Computed values

## Hf3TiO8 in P2/m, at 6 GPa
PET-MAD-S 1.6 (machine-learned potential) results
mean atomic volume: 11.7 Å³ per atom

## CaGa2 in Imma
WC results
mean atomic volume: 20.6 Å³ per atom

## L12 VRh3, +1.6% uniaxial strain along [001]
MACE-MPA-0 (machine-learned potential) results
mean atomic volume: 14.0 Å³ per atom
observed: unstrained VRh3 (Pm-3m): volume 13.66 Å³/atom (diffraction)

## Sc5AlN6 in C2/m
PBE results
mean atomic volume: 11.0 Å³ per atom